Calculated properties

According to GGA-PBE, calcium digermanide (space group No. 164) has a density of 4.347 g/cm³, a mean distance to the nearest neighbour of 2.731 Å, a lattice constant a of 4.069 Å, a lattice constant c of 4.938 Å and a shortest distance from Ca to another atom of 3.052 Å.

According to rev-vdW-DF2, B6N5P (space group No. 189) (under 1.5 GPa pressure) has a change in volume of -3.955 %.

According to GGA-PBEsol, dimolybdenum nitride (space group No. 166) ((0001) in-plane biaxial strain of -0.75%) has a density of states within about 0.2 eV of the Fermi level of 0.565 states/eV per atom and a mean Fermi velocity of 4.058 10⁵ m/s.

According to GGA-PBE, W7Nb (space group No. 115) has a formation energy of 0.09 eV/atom.

According to GGA-PBE, SrCa3Hg2Sn2 (space group No. 115) (+3% [001] uniaxial strain, lateral dimensions fixed) has a uniaxial stress, positive in tension of 1.940 GPa.

At the GFN1-xTB (tight binding) level, Ga4N3P (space group Amm2) shows a lowest optical phonon at the zone centre (negative if imaginary) of 61.55 cm⁻¹.

In experiments on unstrained CsCl (Pm-3m), the band gap is 8.3 eV. At the GGA-PBEsol level, rock-salt CsCl (space group Fm-3m) (on the lattice of CsBr) shows a computed band gap of 4.58 eV.

At the GGA-PBEsol level, KAgO (space group No. 139) shows a computed smallest direct gap of 1.677 eV.